* α-quartz SiO2 [P3221], (0001) surface, 9.1 Å film: DFT (PBE) E_vac − E_VBM 8.3 eV [observed: SiO2 (amorphous): ionisation energy 9.4 eV]
* As₂Sb₂SeTe₅ [#6], 2D sheet, 1 ML: PBE+D3 (remark: doubtful) E_vac − E_VBM 4.7 eV
* zinc iodide ZnI₂, 2D sheet: HSE06 hybrid DFT E_vac − E_VBM 6.8 eV
* BAlAsBi [#160], (11-20) surface plane, d_slab = 7.9 Å: PBE+D4 E_vac − E_VBM 4.6 eV
* ordered SnS₀.₅Se₀.₅ [#38], 2D sheet, 1 ML: r2SCAN+rVV10 (remark: doubtful) E_vac − E_VBM 4.6 eV
* ordered Hf₀.₅Zr₀.₅O₂, film, in (010) orientation,, slab thickness of about 10 Å, indexed in the ordered cell, O atoms nearest the surface replaced with Se: rev-vdW-DF2 E_vac − E_VBM 6.7 eV
* chalcopyrite CuAlTe₂, (110) surface plane, d_slab = 4.2 Å: PBE+D4 E_vac − E_VBM 5.4 eV
* GaAlP2 [P3m1], (11-20) surface, 7.8 Å film: r2SCAN meta-GGA E_vac − E_VBM 6.0 eV
* silver cobalt oxide AgCoO₂ [#166], (11-20) surface plane, d_slab = 8.5 Å: DFT (PBEsol) E_vac − E_VBM 4.5 eV
* MgZnO2 [R-3m], (10-10) surface, 5.3 Å film: RPBE+D3 E_vac − E_VBM 4.7 eV
* α-MoO3 [Pnma], sheet, 2 layers: optB88-vdW E_vac − E_VBM 8.8 eV [observed: MoO3 (Pnma): ionisation energy 9.5 eV]
* Hf3S5Se, sheet: DFT (PBEsol) E_vac − E_VBM 6.3 eV
* cadmium tin arsenide CdSnAs₂ [#166], (11-20) surface plane, d_slab = 4.0 Å: DFT (PBEsol) E_vac − E_VBM 5.1 eV
* magnesium zinc telluride MgZn₂Te₃ [#156], (11-20) surface plane, d_slab = 4.4 Å: r2SCAN meta-GGA E_vac − E_VBM 5.8 eV
* In₃TeSeS [#8], 2D sheet, 2 layers thick: r2SCAN+D4 E_vac − E_VBM 5.7 eV
* gallium aluminum phosphide Ga₂AlP₃ [#156], (11-20) surface plane, d_slab = 5.8 Å: DFT (PBE) E_vac − E_VBM 5.5 eV
* BGaAlP₃ [#44], (010) surface plane, d_slab = 7.2 Å: r2SCAN meta-GGA E_vac − E_VBM 5.2 eV
* lead bromide PbBr₂ [#186], 2D sheet, 4 layers thick: r2SCAN meta-GGA (remark: doubtful) E_vac − E_VBM 7.1 eV
* CsSbF₆ [#148], (11-20) surface plane, d_slab = 4.1 Å: DFT (PBE) E_vac − E_VBM 9.3 eV
* magnesium zinc cadmium oxide Mg₃Zn₂CdO₆ [#157], (10-10) surface plane, d_slab = 14.9 Å: DFT (PBEsol) E_vac − E_VBM 5.9 eV
* WSeTe [#62], 2D sheet, 1 ML: HSE06@PBE E_vac − E_VBM 4.9 eV
* zinc-blende CdTe, (110) surface plane, d_slab = 11.3 Å: DFT-LDA E_vac − E_VBM 5.4 eV [observed: ionisation energy 5.78 eV ((110) face)]
* ordered Hf₀.₅Zr₀.₅Se₂ [#12], 2D sheet, 1 ML: PBE+D3(BJ) E_vac − E_VBM 5.5 eV
* ordered ZrS₀.₅Se₁.₅ [#8], 2D sheet, 3 layers thick: DFT-LDA (remark: doubtful) E_vac − E_VBM 5.9 eV